Calculated properties

r2SCAN+D3(BJ) run on AlSb (F-43m) finished: E_f = -0.24 eV atom⁻¹; vs measured: formation enthalpy -50.2 kJ/mol
HSE06@PBE run on Ga5AlP6 (Cm), -3% uniaxial strain along [010] finished: computed minimum direct band gap = 2.426 eV
PBE run on GeSiN2O (#8), ε_[010] = -1.5%, uniaxial (remark: doubtful) finished: directionally averaged hole effective mass (harmonic mean) = 2.620 m_e
PBEsol run on YGdTe2 (#187), under biaxial strain of +2.4% in the (11-20) plane, other dimensions fixed finished: net magnetic moment μ = 2.11 μ_B/atom
WC run on RhCo (P-6m2) finished: computed energy gap = 0.00 eV
LAK run on PtCo (#221) finished: average DOS within approximately ±0.2 eV of the Fermi level = 0.756 states/eV per atom, average Fermi velocity = 4.688 10⁵ m/s, spin polarization P close to the Fermi level = -65.58 %, maximum site-projected spin moment = 2.310 Bohr magnetons; vs measured: PtCo (P4/mmm): ordered moment 1.7 μB (powder, for Co, neutron diffraction)
PBEsol run on Au2PdPt (#10) finished: average volume per atom = 15.8 Å³/atom
MACE-MPA-0 (machine-learned potential) run on CoPd3Se2Te2 (#156), +2.4% biaxial strain parallel to (0001) finished: average volume per atom = 20.1 Å³/atom
HSE06@PBE run on In2PBr (#31), ε_[100] = +1.5%, uniaxial (remark: doubtful: the k-points may have missed a band edge, or a crossing of bands) finished: computed energy gap = 0.74 eV
PBEsol run on HfCo2Si (P4/mmm), +1% uniaxial strain along [110] finished: average DOS within approximately ±0.2 eV of the Fermi level = 0.731 states/eV per atom, strain energy = 0.759 meV/atom, uniaxial stress σ (positive in tension) = 1.933 GPa
LDA run on Ta5Nb (#65) finished: theoretical density = 15.98 g/cc, ⟨dNN⟩ = 2.815 angstrom, unit-cell edge length a = 3.257 angstrom, cell length b = 13.82 angstrom, lattice parameter c = 4.605 angstrom, ⟨dNN⟩ (Ta site, 8-fold coordination) = 2.821 angstrom
r2SCAN run on cubic CsSnBr3 (Pm-3m) finished: average volume per atom = 39.9 Å³/atom
PBEsol run on KYHf2O6 (P4/mmm) (remark: doubtful) finished: directionally averaged hole effective mass (harmonic mean) = 1.248 m_e
LDA run on Cu2SbCl (P3m1) finished: E_f = 0.00 eV atom⁻¹
GLLB-SC run on ZnTe (#186), -2% biaxial strain parallel to (0001) finished: computed energy gap = 2.12 eV; vs measured: unstrained ZnTe (zincblende, F-43m): band gap 2.3 eV
LDA run on TiTaSi2 (Pmmm) finished: lowest zone-center optical phonon frequency (negative if imaginary) = -64.73 cm^-1
PBE+D3(BJ) run on In2SeS (#160) (remark: without LO-TO splitting) finished: highest Γ-point phonon frequency = 263 cm^-1
PBE0@PBE run on thortveitite-type In2Ge2O7 (C2/m), at 5 GPa finished: computed minimum direct band gap = 4.497 eV; vs measured: In2Ge2O7 (C2/m) at ambient pressure: band gap 4.43 eV
PBEsol run on Sn3SiO8 (#71), under biaxial strain of +2.25% in the (001) plane, other dimensions fixed finished: directionally averaged hole effective mass (harmonic mean) = 1.439 m_e, strain energy = 17.45 meV/atom, direction-averaged in-plane stress σip (positive for tension) = 11.07 GPa
PET-OMAD-S (machine-learned potential) run on Ni2La2Mg (#127), +2% biaxial strain parallel to (001) finished: average volume per atom = 21.9 Å³/atom
HSEsol run on BiIn2SbTe6, sheet, -1% uniaxial strain along a shortest lattice vector (remark: doubtful: the step to a band edge, which was taken from another method's bands, may not hold here) finished: computed energy gap = 0.42 eV
PBEsol run on ScGe (#63), +0.5% biaxial strain parallel to (100) finished: unit-cell edge length a = 3.956 angstrom, cell length b = 10.06 angstrom, lattice parameter c = 3.761 angstrom, theoretical density = 5.219 g/cc, ⟨dNN⟩ = 2.679 angstrom, shortest Sc nearest-neighbour distance = 2.750 angstrom; vs measured: ScGe (Cmcm): a = 4.007, b = 10.06, c = 3.762 Å (powder, diffraction, on the paper's own axes)
PBEsol run on layered TiLiO2, ε_[1-100] = -0.8%, uniaxial finished: density of states at the Fermi level = 0.367 states/eV per atom, average Fermi velocity = 4.610 10⁵ m/s, strain energy = 0.588 meV/atom, uniaxial stress σ (positive in tension) = -2.418 GPa
SevenNet-0 (machine-learned potential) run on SrSe2 (#140) finished: average volume per atom = 28.5 Å³/atom
PBE+U run on Ca2NiMoO6 (Fm-3m) finished: net magnetic moment μ = 0.00 μ_B/atom
r2SCAN run on Y4Sb2S3 (#215) (remark: doubtful: it includes the strain energy of another functional's geometry) finished: E_f = -1.27 eV atom⁻¹
PET-OMat-S (machine-learned potential) run on NiCo2Fe (#123), ε_[100] = -1%, uniaxial finished: average volume per atom = 11.0 Å³/atom
LDA run on GaIn3P4 (#156) finished: computed minimum direct band gap = 0.307 eV; vs measured: In0.75Ga0.25P (P63mc): band gap 1.6 eV (nanostructure, 10 K, photoluminescence assigned to band-to-band emission)
r2SCAN run on ZrWTi2Si4 (Pmm2) finished: average DOS within approximately ±0.2 eV of the Fermi level = 0.493 states/eV per atom
revPBE run on GaCoFe2 (#123) finished: average DOS within approximately ±0.2 eV of the Fermi level = 0.718 states/eV per atom, average Fermi velocity = 2.358 10⁵ m/s, spin polarization P close to the Fermi level = -75.04 %, maximum site-projected spin moment = 2.458 Bohr magnetons
PBE+U run on Cr5Na4O12 (#147) finished: unit-cell edge length a = 5.300 angstrom, lattice parameter c = 9.430 angstrom
PBEsol run on SnHfS2Se2 (#8), +1.6% biaxial strain parallel to (001) finished: average volume per atom = 24.9 Å³/atom